Sc3In2N5 in I4/mmm by PET-MAD-S 1.6 (machine-learned potential) (remark: without LO-TO splitting) → highest phonon wavenumber at q = 0 (without LO–TO splitting) 620 cm⁻¹
RuCoNiGe6 (ruthenium cobalt nickel germanide) in #156 by SevenNet-l3i5 (machine-learned potential) → compression modulus 120 GPa
NiPS3 in #12, biaxially strained by -0.5% in the (001) plane by rev-vdW-DF2 → directional harmonic mean hole mass ⟨1/m_h*⟩⁻¹ 0.749 mₑ, highest spin magnetic moment among all atomic sites 1.031 μ_B, strain energy per atom 0.598 meV per atom, mean in-plane stress σ_∥ (positive = tensile) -0.928 GPa; vs lab value: unstrained NiPS3 (monoclinic layered honeycomb, C2/m): ordered moment 1.05 μB (for Ni, quoted from earlier experiment)
V6CN2 in P312 by DFT-PBEsol → DOS within ~0.2 eV of E_F 0.508 states/eV per atom
GeO8Si2Zr in #38, at p = 1.5 GPa by PET-OMat-S (machine-learned potential) (remark: doubtful: it relaxed to a cell whose proportions differ from the given one's by over 8%) → atomic volume 11 Å^3/atom
Cs4HfTiCl12 (cesium hafnium titanium chloride) in #166, at p = 4 GPa by HSEsol → calculated lowest direct band-gap energy E_dir 3.604 eV
PbFCl-type OSZr by DFT-PBE → directional harmonic mean hole mass ⟨1/m_h*⟩⁻¹ 0.480 mₑ
SSeZn2 in #156, biaxially strained by +1% in the (0001) plane by HSE06@PBE → calculated VBM–CBM gap 2.5 eV